Calculated properties

formula; symmetry; case; method; remark; result; experimental value
SnPt2Ca5; I4/mcm; H_i; r2SCAN; -; "Eb of one added H atom 0.91 eV; effective volume of one added hydrogen atom -5.5 Å^3; change in the cell's net magnetic moment due to a single hydrogen interstitial 0.00 μ_B"; -
GaAs, doped with 10^18.3 cm⁻³ Be, grown at 575 °C with anion share 0.5 and 10^−0.5 bar of hydrogen, annealed at 575 °C; -; -; HSE (33% exact exchange) defect energies in mass action; -; "log10 of the p-type carrier density in 1/cm³ 18.30; log₁₀ solid solubility (cm⁻³) 19.47; supersaturation expressed as a chemical potential difference -0.402 eV"; -
LiCuNb2S4; R-3m; face: (0 0 1); a learned potential, on slabs that it relaxed and DFT didn't; -; "weighted surface energy ⟨γ⟩ from the Wulff construction (slabs optimised with an ML potential, not with DFT) 1.24 J/m²; percentage area of the dominant form in the equilibrium habit, from slabs optimised with a machine-learned interatomic potential and not DFT 39 %; equilibrium crystal shape (ECS) flatness (slabs relaxed by ML potential, not DFT) 1.52; Wulff shape elongation (MLIP-relaxed slabs, no DFT relaxation) 1; Wulff shape sphericity (MLIP-relaxed slabs, no DFT relaxation) 0.89; Wulff area fraction of {001} from slabs relaxed with a machine-learned potential and not with DFT 39 %"; -
⅓ F + ⅓ H + ⅓ OLi on diamond (111) at +3% strain; -; -; r2SCAN; -; "IP 2.36 eV; electron affinity (E_vac − EC) -1.83 eV"; -
ScPd3B; Pm-3m; -; r2SCAN+rVV10; -; cell volume per atom 14.7 A^3/atom; -
tetragonal LiBO2; -; -; r2SCAN; -; cell volume per atom 7.1 A^3/atom; LiBO2 (P21/c): volume = 9.26 Å³/atom (diffraction)
MgSrS2; R-3m; -; r2SCAN; -; "theoretical density 3.28 g cm⁻³; decomposition energy ΔEd (compound minus competing phases) 78 meV per atom; crystal binding energy relative to isolated atoms 4.35 eV atom⁻¹"; -
Al2O3: α-Al2O3 with 1 C and 1 N added, and 1 Al and 2 O removed, structure 06fa72; -; -; PBEsol; -; E_rel (start = 0) -1.02 eV; -
Gd2CCl; R-3m; -; r2SCAN; -; "theoretical density 7.41 g cm⁻³; crystal binding energy relative to isolated atoms 5.52 eV atom⁻¹; DOS(EF) 0.24 per eV per atom"; -
HfO2: monoclinic HfO2 with 2 O added, in charge state −2, structure 826921; -; -; PBEsol; -; E_rel (start = 0) 0.25 eV; -
ZrNiAl-type RuHfP; -; -; r2SCAN; -; cell volume per atom 14.9 A^3/atom; -
Tb2Mo4Al3C3; C2/m; -; r2SCAN; 4f moments left out; total magnetic moment per atom 0.00 μ_B/atom; -